DFT results

DFT-LDA predicts that PbC2O4 (P-1) has an average volume per atom of 12.4 Å^3/atom. optB86b-vdW gives an ultrathin sheet of W2S3Se (P21/m) (2 layers) a calculated VBM–CBM gap of 1.35 eV. As measured, GaSb (F-43m) has a formation enthalpy of -41.9 kJ/mol, or -0.217 eV per atom. GGA-PBE predicts that wurtzite GaSb (P63mc) has a ΔHf of -0.15 eV atom⁻¹. GGA-PBEsol predicts that the (11-20) surface of wurtzite AlAs (P63mc) (6.0 Å film) has an avg. NN distance rNN of 2.435 Å, a film thickness t from the outermost nuclear positions of 4.443 Å and a shortest interatomic contact of 2.411 Å. As measured, TiSi2 (Fddd) has a volume of 14.14 Å³/atom (diffraction). GGA-PBEsol predicts that C54 TiSi2 (Fddd) has an average volume per atom of 13.8 Å^3/atom. PBE+D3(BJ) predicts that Sb4S3Te3 (Cm) has a lattice parameter along the a axis of 19.25 Å, a b-axis length of 4.071 Å, a length of lattice vector c of 7.032 Å, a density ρ of 5.871 g/cm3, an avg. NN distance rNN of 2.819 Å and a conventional-cell β of 97.37 deg. PBE+D3(BJ) predicts that an ultrathin sheet of W2MoS3Se3 (Cm) (1 layer) (remark: doubtful) has an electron affinity χ of 3.57 eV. PET-OMat-S (machine-learned potential) predicts that TiNb5CrWC4 (Pm) has a bulk elastic modulus of 226 GPa. GGA-PBEsol gives the (100) face of Au3Bi (Pmmn) (9.1 Å film) a surface energy per unit area of 0.87 J m⁻². GGA-PBE gives L12 Ag3Au (Pm-3m) a lattice parameter along the a axis of 4.143 Å. MACE-MPA-0 (machine-learned potential) gives the (010) face of C54 TiGe2 (Fddd) (6.4 Å film) a surface energy per unit area of 1.35 J m⁻². r²SCAN predicts that SnGeSi2O8 (P1) has a directional harmonic mean hole mass ⟨1/mh*⟩⁻¹ of 2.371 m0.